Calculated properties

[r2SCAN meta-GGA] V3Ni5 (space group Cmmm): plasma energy ħω_p = 2.23 eV, root-mean-square Fermi velocity = 1.64 ×10⁵ m/s, resistivity–mean free path product (ρλ) = 18.5 ×10⁻¹⁶ Ω m², ωp,min = 1.88 eV, maximum Drude plasma frequency = 2.41 eV, ρ × λ (best axis) = 16.4 ×10⁻¹⁶ Ω m²
[r2SCAN meta-GGA] InNi4Zn (space group C2/m): plasma energy ħω_p = 4.95 eV, root-mean-square Fermi velocity = 4.16 ×10⁵ m/s, resistivity–mean free path product (ρλ) = 8.82 ×10⁻¹⁶ Ω m², ωp,min = 4.77 eV, maximum Drude plasma frequency = 5.25 eV, ρ × λ (best axis) = 8.08 ×10⁻¹⁶ Ω m²
[r2SCAN meta-GGA] AuCu2Pt3 (space group Fddd): plasma energy ħω_p = 3.46 eV, root-mean-square Fermi velocity = 3.89 ×10⁵ m/s, resistivity–mean free path product (ρλ) = 18.9 ×10⁻¹⁶ Ω m², ωp,min = 3.24 eV, maximum Drude plasma frequency = 3.69 eV, ρ × λ (best axis) = 17.7 ×10⁻¹⁶ Ω m²
[r2SCAN meta-GGA] AlHf3Mn8 (space group Cm): plasma energy ħω_p = 1.57 eV, root-mean-square Fermi velocity = 1.44 ×10⁵ m/s, resistivity–mean free path product (ρλ) = 31.4 ×10⁻¹⁶ Ω m², ωp,min = 1.33 eV, maximum Drude plasma frequency = 1.92 eV, ρ × λ (best axis) = 23.1 ×10⁻¹⁶ Ω m²
[r2SCAN meta-GGA] Ca2GaPt4Sn3 (space group P-4m2): plasma energy ħω_p = 4.63 eV, root-mean-square Fermi velocity = 6.20 ×10⁵ m/s, resistivity–mean free path product (ρλ) = 14.6 ×10⁻¹⁶ Ω m², ωp,min = 2.45 eV, maximum Drude plasma frequency = 5.40 eV, ρ × λ (best axis) = 10.9 ×10⁻¹⁶ Ω m²
[r2SCAN meta-GGA] Ag5Au4Sn (space group P-1): plasma energy ħω_p = 6.35 eV, root-mean-square Fermi velocity = 9.98 ×10⁵ m/s, resistivity–mean free path product (ρλ) = 12.9 ×10⁻¹⁶ Ω m², ωp,min = 5.79 eV, maximum Drude plasma frequency = 6.77 eV, ρ × λ (best axis) = 11.4 ×10⁻¹⁶ Ω m²
[r2SCAN meta-GGA] Ga3RhRu2Zr3 (space group P-62m): plasma energy ħω_p = 3.33 eV, root-mean-square Fermi velocity = 3.29 ×10⁵ m/s, resistivity–mean free path product (ρλ) = 16.0 ×10⁻¹⁶ Ω m², ωp,min = 2.86 eV, maximum Drude plasma frequency = 4.11 eV, ρ × λ (best axis) = 11.0 ×10⁻¹⁶ Ω m²
[r2SCAN meta-GGA] fcc Cu: plasma energy ħω_p = 9.25 eV, root-mean-square Fermi velocity = 11.5 ×10⁵ m/s, resistivity–mean free path product (ρλ) = 6.59 ×10⁻¹⁶ Ω m²; vs measured: plasma energy 8.8 eV (Drude fit to optical data)